With PBEsol, we obtain for cubic antiperovskite Sr3GeO (remark: without LO-TO splitting) a highest phonon wavenumber at q = 0 (without LO–TO splitting) of 277 1/cm.
Calculations on orthorhombic MgCd5Te6 (#21) (under +1.5% shear between [010] and [001]) with SevenNet-l3i5 (machine-learned potential) (remark: without LO-TO splitting) yield a highest phonon wavenumber at q = 0 (without LO–TO splitting) of 229 1/cm.
Calculations on tetragonal Rb2NaTcO4 (#82) with PBEsol (remark: without LO-TO splitting) yield a highest phonon wavenumber at q = 0 (without LO–TO splitting) of 797 1/cm.
Calculations on Ca3VN3 (Cmcm) with PBEsol (remark: without LO-TO splitting) yield a highest phonon wavenumber at q = 0 (without LO–TO splitting) of 772 1/cm.
Calculations on tetragonal Hg2GeSiAs4 (#82) (uniaxially strained by -1% along [001]) with SOGGA (remark: without LO-TO splitting) yield a highest phonon wavenumber at q = 0 (without LO–TO splitting) of 371 1/cm.
Calculations on trigonal CaCdO2 (#152) with PBEsol (remark: without LO-TO splitting) yield a highest phonon wavenumber at q = 0 (without LO–TO splitting) of 508 1/cm.
With HISS, we obtain for orthorhombic ordered BeTe0.75Se0.25 (#38) ((010)-plane biaxial strain: +3%, cell clamped out of plane) (remark: without LO-TO splitting) a highest phonon wavenumber at q = 0 (without LO–TO splitting) of 508 1/cm.
Calculations on tetragonal MnGaSi (#139) with HISS (remark: without LO-TO splitting) yield a highest phonon wavenumber at q = 0 (without LO–TO splitting) of 530 1/cm.
Calculations on BaAuIn3 (I4mm) (+2% biaxial strain in the (110) plane, other dimensions held) with PET-MAD-S 1.6 (machine-learned potential) (remark: without LO-TO splitting) yield a highest phonon wavenumber at q = 0 (without LO–TO splitting) of 138 1/cm.
With r2SCAN, we obtain for monoclinic Ca2BiSbO6 (#12) (remark: without LO-TO splitting) a highest phonon wavenumber at q = 0 (without LO–TO splitting) of 685 1/cm.
Calculations on monoclinic In2O3 (#12) (uniaxial ε_[100] = +3%, ε⊥ = 0) with PET-OMAD-S (machine-learned potential) (remark: without LO-TO splitting) yield a highest phonon wavenumber at q = 0 (without LO–TO splitting) of 578 1/cm. When unstrained In2O3 (cubic bixbyite, Ia-3) is measured, the highest zone-centre phonon is 636.2 cm⁻¹ (single crystal, 10 K, Raman spectroscopy).
With HISS, we obtain for Ba2LaRuO6 (R-3) (-0.75% biaxial strain in the (0001) plane) (remark: not the ground state; without LO-TO splitting) a highest phonon wavenumber at q = 0 (without LO–TO splitting) of 802 1/cm.
With r2SCAN, we obtain for monoclinic Ca4Cd2SbAsBi2 (#8) (remark: without LO-TO splitting) a highest phonon wavenumber at q = 0 (without LO–TO splitting) of 233 1/cm.
With PBEsol, we obtain for L11 AuCu (remark: without LO-TO splitting) a highest phonon wavenumber at q = 0 (without LO–TO splitting) of 225 1/cm.
With PBEsol, we obtain for orthorhombic Cu2GeS3 (#36) (remark: without LO-TO splitting) a highest phonon wavenumber at q = 0 (without LO–TO splitting) of 396 1/cm.
Calculations on rhombohedral ordered Sr0.5Ba0.5Br (#166) with r2SCAN (remark: without LO-TO splitting) yield a highest phonon wavenumber at q = 0 (without LO–TO splitting) of 126 1/cm.